Crystal	Symmetry	System	Functional	Remark	Result	observed
thortveitite-type manganese(II) pyrovanadate	-	-	RPBE	not the ground state	largest local spin magnetic moment μ_spin 4.301 Bohr magnetons	Mn2V2O7 (alpha, triclinic, P-1): ordered moment 5.19 μB (single crystal, for Mn, 4 K, single-crystal neutron diffraction refinement)
B20 cobalt monosilicide	-	neutral Co-site vacancy (V_{Co}), Si-rich case, periodic cell with 32 atoms	DFT-PBE	doubtful: it includes the strain energy of another functional's geometry	formation energy E_f 0.12 eV	-
caesium hexafluorobismuthate	R-3, #148	(11-20) surface, 8.0 Å thick	SevenNet-l3i5 (machine-learned potential)	-	surface energy σ 0.05 J/m²	-
O4SiSn	Cmmm, #65	(010) surface, 6.4 Å thick	PBE0@PBE	-	E_vac − E_CBM 4.92 eV	-